DFT results

With PBE, we obtain for hexagonal RbI (P6₃/mmc) (1 GPa, wurtzite starting geometry) a mean atomic volume of 58.4 Å3/atom. In experiments on RbI (Fm-3m) at ambient pressure, the volume is 49.21 Å³/atom (diffraction).